Calculated properties

crystal	symmetry	functional	remark	highest Γ-point phonon frequency [cm^-1]	expt.
KAu2P	P4/nmm, No. 129	r2SCAN+rVV10	without LO-TO splitting	307	-
K2Zr(PO4)2	P-3, No. 147	DFT-r2SCAN	without LO-TO splitting	1187	-
olivine-type Mg2SnS4	-	DFT-r2SCAN	without LO-TO splitting	398	highest zone-centre phonon = 400 cm⁻¹ (Raman)
KNaBe2F6	P-1	r2SCAN+rVV10	without LO-TO splitting	951	-
KICl4 (potassium tetrachloroiodate)	I4/mcm, No. 140	r2SCAN+rVV10	without LO-TO splitting	279	-
Na2LiPS4	I-42m, No. 121	r2SCAN+rVV10	without LO-TO splitting	537	-
InVO4	I41/a	DFT-r2SCAN	without LO-TO splitting	833	InVO4 (Cmcm): highest zone-centre phonon = 918 cm⁻¹ (Raman)
CuInCl2	I-4m2	DFT-r2SCAN	without LO-TO splitting	208	-